DFT results

A15 Ta3Sn / r2SCAN meta-GGA / minimum Ta–Ta interatomic distance 2.65 Å / Ta–Sn nearest-neighbor distance 2.96 Å
cubic Rb2YPuO6 [Fm-3m, cubic], at 600 K / r2SCAN meta-GGA / median mean free path of heat carriers 13 nm / median velocity of the phonons responsible for heat conduction 2.6 km/s / median relaxation time τ of the heat carriers 5.2 ps
monoclinic Ag2CdSiSeS3 [Cm, monoclinic], at 300 K / r2SCAN meta-GGA / κ_L,a 0.59 W/m-K / LTC along the b-axis 0.56 W/m-K / lattice thermal conductivity κ_l in the c direction 0.51 W/m-K
hexagonal barium titanium oxide [P63/mmc, hexagonal] / r2SCAN meta-GGA (remark: has imaginary modes; without LO-TO splitting) / highest-frequency Γ mode without LO–TO splitting 771 1/cm [experiment: BaTiO3 (P4mm): highest zone-centre phonon 515 cm⁻¹ (single crystal, Raman)]
cubic Sr2InTaO6 [Fm-3m, cubic], conduction-band electrons / r²SCAN+SOC / thermopower at 900 K for a doping level of 1e+18 cm⁻³ -860 μV K⁻¹ / thermopower at 900 K for a doping level of 1e+19 cm⁻³ -661 μV K⁻¹ / thermopower at 900 K for a doping level of 1e+20 cm⁻³ -463 μV K⁻¹ / thermopower at 900 K for a doping level of 1e+21 cm⁻³ -268 μV K⁻¹
trigonal elemental selenium, at 300 K / r²SCAN+rVV10 / phonon frequency at which cumulative κ_lat reaches 50% of the total 40 1/cm / phonon frequency at which cumulative κ_lat reaches 90% of the total 118 1/cm
Ag2AuF8 [C2/m] / r2SCAN meta-GGA / Au–F nearest-neighbor distance 1.95 Å / Ag–F nearest-neighbor distance 2.14 Å
cubic iron monosilicide [Pm-3m, cubic] / r2SCAN meta-GGA / average volume per atom 10.1 Å3/atom
orthorhombic AgAsS [Pnma, orthorhombic] / r2SCAN meta-GGA / ⟨ω_ph⟩ 160 1/cm / θ_D (from mean phonon frequency) 307 K / width of the widest forbidden frequency range between phonon bands 81 1/cm / zero-point energy 29.8 meV per atom / specific heat c_v at 298 K 0.325 J/(g K)
rhombohedral barium bismuth oxide, holes in the valence band / HSE06+SOC / thermopower at 900 K for a doping level of 1e+18 cm⁻³ -57 μV K⁻¹ / thermopower at 900 K for a doping level of 1e+19 cm⁻³ 374 μV K⁻¹ / thermopower at 900 K for a doping level of 1e+20 cm⁻³ 331 μV K⁻¹ / thermopower at 900 K for a doping level of 1e+21 cm⁻³ 131 μV K⁻¹
WAlB [Cmcm] / r2SCAN meta-GGA / maximum phonon energy 96 meV
rhombohedral Ag3Bi3MnSe8 [R-3m, rhombohedral] / r²SCAN+rVV10 / rms displacement of Ag along c at 298 K 0.124 Å / rms displacement of Ag perpendicular to c at 298 K 0.139 Å / rms displacement of Bi along c at 298 K 0.128 Å / rms displacement of Bi perpendicular to c at 298 K 0.105 Å / rms displacement of Mn along c at 298 K 0.113 Å / rms displacement of Mn perpendicular to c at 298 K 0.106 Å
trigonal Pd3V2S8 [P-3m1, trigonal], at 600 K / r²SCAN+rVV10 / phonon frequency at 50% of cumulative κ_lat (grain size 100 nm) 35 1/cm / phonon frequency at 90% of cumulative κ_lat (grain size 100 nm) 121 1/cm
Ta2Se [P4/nmm] / r²SCAN+rVV10 / average volume per atom 18.9 Å3/atom [experiment: volume 18.67 Å³/atom (diffraction)]
tetragonal ZrGeTe [P4/nmm, tetragonal] / r2SCAN meta-GGA / a-axis resistivity at 300 K 14 micro-ohm cm / c-axis resistivity at 300 K 150 micro-ohm cm [experiment: resistivity 50 μΩ cm (tetragonal ZrSiS-type (PbFCl-type), single crystal, in the basal plane, 300 K, four-point ac resistivity)]
orthorhombic Cu2RhF6 [Pnnm, orthorhombic] / r2SCAN meta-GGA / ⟨ω_ph⟩ 257 1/cm / θ_D (from mean phonon frequency) 494 K / width of the widest forbidden frequency range between phonon bands 55 1/cm / zero-point energy 47.9 meV per atom / specific heat c_v at 298 K 0.561 J/(g K)
Cu4TiSe4 [I-42m] / r2SCAN meta-GGA / rms displacement of Cu along c at 298 K 0.117 Å / rms displacement of Cu perpendicular to c at 298 K 0.119 Å / rms displacement of Ti along c at 298 K 0.078 Å / rms displacement of Ti perpendicular to c at 298 K 0.076 Å / rms displacement of Se along c at 298 K 0.097 Å / rms displacement of Se perpendicular to c at 298 K 0.095 Å
rhombohedral CaY2SnO6 [R3, rhombohedral] / r2SCAN meta-GGA (remark: signs depend on the cell's orientation) / ionic contribution to the electro-optic coefficient r13 -0.83 pm/V / ionic contribution to the electro-optic coefficient r33 0.75 pm/V / ionic contribution to the electro-optic coefficient r11 -0.33 pm/V / ionic contribution to the electro-optic coefficient r22 -0.46 pm/V / ionic contribution to the electro-optic coefficient r41 -0.26 pm/V / ionic contribution to the electro-optic coefficient r51 0.15 pm/V
rhombohedral GeP2S6 [R3, rhombohedral], holes in the valence band / r²SCAN+SOC (remark: The undoped crystal's own electrons and holes change the coefficient by 10 μV/K or more up to 10¹⁸ per cm³ at 900 K, and the second set's often at heavier doping and lower temperature too. Those values hang on the gap, and on giving electrons and holes the same relaxation time. r2SCAN usually makes a gap too narrow. HSE06 gives these bands a gap of 1.79 eV) / thermopower at 300 K for a doping level of 1e+18 cm⁻³ 733 μV K⁻¹ / thermopower at 300 K for a doping level of 1e+19 cm⁻³ 535 μV K⁻¹ / thermopower at 300 K for a doping level of 1e+20 cm⁻³ 338 μV K⁻¹ / thermopower at 300 K for a doping level of 1e+21 cm⁻³ 149 μV K⁻¹
cubic Mg6SiO8 [Fm-3m, cubic] / r2SCAN meta-GGA / √⟨u²⟩ per Cartesian component for Mg at 0 K 0.047 Å / √⟨u²⟩ per Cartesian component for Si at 0 K 0.039 Å / √⟨u²⟩ per Cartesian component for O at 0 K 0.049 Å
CoSi3P3 [P21], at 300 K / r2SCAN meta-GGA / median mean free path of heat carriers 160 nm / median velocity of the phonons responsible for heat conduction 4.5 km/s / median relaxation time τ of the heat carriers 30 ps
pyrochlore gadolinium hafnate / r²SCAN and HSE06 / low-frequency dielectric constant 35.0
cubic ScMgZn2 [Fm-3m, cubic] / r2SCAN meta-GGA / bulk resistivity at room temperature 9.8 micro-ohm cm
trigonal MgZn4Se5 [P3m1, trigonal] / r2SCAN meta-GGA / calculated minimum vertical gap between the valence and conduction bands 1.99 eV
CsPd2F5 [Imma] / r²SCAN and HSE06 / low-frequency dielectric constant 6.0
cubic BaPtAs [P213, cubic], conduction-band electrons / HSE06+SOC / largest ratio of power factor to scattering time at 300 K 3.9 ×10¹⁰ W/(m K² s) / largest ratio of power factor to scattering time at 600 K 7.1 ×10¹⁰ W/(m K² s) / largest ratio of power factor to scattering time at 900 K 7.8 ×10¹⁰ W/(m K² s)
half-Heusler HoPtSb, holes in the valence band / HSE06 hybrid DFT / thermopower at 900 K for a doping level of 1e+18 cm⁻³ 401 μV K⁻¹ / thermopower at 900 K for a doping level of 1e+19 cm⁻³ 386 μV K⁻¹ / thermopower at 900 K for a doping level of 1e+20 cm⁻³ 201 μV K⁻¹ / thermopower at 900 K for a doping level of 1e+21 cm⁻³ 69 μV K⁻¹
HgCdTeSe [R3m] / r²SCAN+SOC (remark: The undoped crystal's own electrons and holes change the coefficient by 10 μV/K or more up to 10¹⁹ per cm³ at 300 K, up to 10¹⁹ at 600 K and up to 10²⁰ at 900 K, and the second set's often at heavier doping and lower temperature too. Those values, of which some even have their sign reversed, hang on the overlap, and on giving electrons and holes the same relaxation time. r2SCAN can close a real gap. HSE06 gives these bands a gap of 0.10 eV) / Seebeck coefficient α at 300 K without doping -18 μV K⁻¹ / Seebeck coefficient α at 600 K without doping -32 μV K⁻¹ / Seebeck coefficient α at 900 K without doping -40 μV K⁻¹
monoclinic Sr2Al2GeO7 [P21, monoclinic] / r2SCAN meta-GGA (remark: without LO-TO splitting) / highest-frequency Γ mode without LO–TO splitting 896 1/cm
orthorhombic caesium dihydrogen arsenate, holes in the valence band / r²SCAN+SOC (remark: The holes are so heavy that they may hop rather than move in bands, which the calculation assumes) / thermopower at 900 K for a doping level of 1e+18 cm⁻³ 850 μV K⁻¹ / thermopower at 900 K for a doping level of 1e+19 cm⁻³ 652 μV K⁻¹ / thermopower at 900 K for a doping level of 1e+20 cm⁻³ 453 μV K⁻¹ / thermopower at 900 K for a doping level of 1e+21 cm⁻³ 254 μV K⁻¹
Sr4Al6O12(SO4) [I-43m], electrons / r²SCAN+SOC / thermopower at 900 K for a doping level of 1e+18 cm⁻³ -549 μV K⁻¹ / thermopower at 900 K for a doping level of 1e+19 cm⁻³ -352 μV K⁻¹ / thermopower at 900 K for a doping level of 1e+20 cm⁻³ -167 μV K⁻¹
monoclinic SrNiP2O7 [P21/c, monoclinic] / r²SCAN+U / E above hull 3 meV per atom / crystal density 3.85 g/cc